Computed values

When the (10-10) surface of GdPdAl [P-62m] (6.2 Å film) is calculated with r²SCAN, the WF is 2.83 eV. We ran GGA-PBEsol on As$_2$MgSb$_2$Sr$_4$Zn [#8] and found that its heat of formation is -0.94 eV per atom. We ran r²SCAN on the (100) face of Al$_2$As$_2$Ga$_3$Sb$_3$ [#119] (slab thickness = 8.4 Å) (remark: doubtful: the cells may differ in a second way, such as a distortion that only some of them made, so their differences needn't come from the stated change) and found that its computed band gap is 0.87 eV. When BaSn$_3$ [#139] is calculated with r²SCAN, the atomic volume is 31.8 Å3/atom. As measured, BaSn3 (P63/mmc) has a volume of 30.93 Å³/atom (120 K, diffraction).